LAK gives CsCrSO6 (P312) (on the lattice of CsMoSO6) a net spin moment of 0.11 μB per atom.
HSE06 hybrid DFT predicts that CrPt3S8 (C2/m) has a net spin moment of 0.22 μB per atom.
DFT-LDA gives CoNi (Pmma) (pressure: 20 GPa) a net spin moment of 1.10 μB per atom. Experimentally, CoNi (Fm-3m) at ambient pressure has a saturation moment per atom of 1.2 μB (extrapolated to 0 K and infinite field, magnetic induction).
WC predicts that Cr2TiNbN4 (P2/m) (spins up-up-down) has a net spin moment of 0.15 μB per atom.
BEEF-vdW gives Ru2Ag2Co (R3m) (↑↑↓) a net spin moment of 0.11 μB per atom.
PBEsol+SOC predicts that RhAgP2O8 (C2/m) (+3% equibiaxial strain in (001)) has a net spin moment of 0.01 μB per atom.
HSE06 hybrid DFT gives mercury chromite (I41/amd) (-1% equibiaxial strain in (100)) a net spin moment of 0.00 μB per atom.
HSE06 hybrid DFT predicts that CrAl (Fd-3m) has a net spin moment of 0.00 μB per atom.
r2SCAN meta-GGA predicts that Fe3CuSi4 (R3) has a net spin moment of 0.27 μB per atom.
r2SCAN meta-GGA gives FeCoNi4 (C2/m) (lattice parameters set to FePdNi4 values) a net spin moment of 1.24 μB per atom.
DFT (PBEsol) predicts that Cr2In2C (P63/mmc) has a net spin moment of 0.09 μB per atom.
DFT (PBEsol) predicts that FeMn5 (P4/mmm) (remark: doubtful) has a net spin moment of 0.06 μB per atom.
DFT (PBEsol) predicts that MoCoPt6 (P4/mmm) (remark: not the ground state) has a net spin moment of 0.00 μB per atom.
r2SCAN+rVV10 gives manganese ditelluride (Cmce) (+0.8% equibiaxial strain in (001)) a net spin moment of 1.06 μB per atom.
DFT-LDA gives RuRhNi2Cu8 (I4/mmm) (remark: doubtful) a net spin moment of 0.00 μB per atom.
DFT (PBEsol) gives Sr2CoPd3Al4 (P-4m2) (on the lattice of Sr2CoPd3Ga4) a net spin moment of 0.03 μB per atom.
r2SCAN+rVV10 gives NbFe2 (Fd-3m) a net spin moment of 1.32 μB per atom.
r2SCAN meta-GGA predicts that Co2Pd5Ni5 (C2/m) has a net spin moment of 0.80 μB per atom.
TPSS predicts that Hf2IrRhMn2Ga2 (P-4m2) (remark: doubtful: the run may have ended in a false, metastable or unconverged electronic or spin state) has a net spin moment of 0.39 μB per atom.
OFR2 gives MnPtCoAl (F-43m) a net spin moment of 1.25 μB per atom.
DFT (PBEsol) predicts that FeBi3O7 (C2221) (remark: not the ground state) has a net spin moment of 0.26 μB per atom.
DFT (PBEsol) gives FeNi7B4 (Cmm2) (shear strain of +4.5% between the [001] and [010] directions) a net spin moment of 0.15 μB per atom.
DFT (PBEsol) predicts that Ca2CrSbO6 (C2/m) (spins parallel) has a net spin moment of 0.30 μB per atom. In experiments on Ca2CrSbO6 (P21/c), the saturation moment per atom is 0.236 μB (powder, 5 K, magnetometry).
vdW-DF-cx predicts that vanadium monotelluride (Cmcm) (lattice parameters set to VSe values) has a net spin moment of 0.00 μB per atom.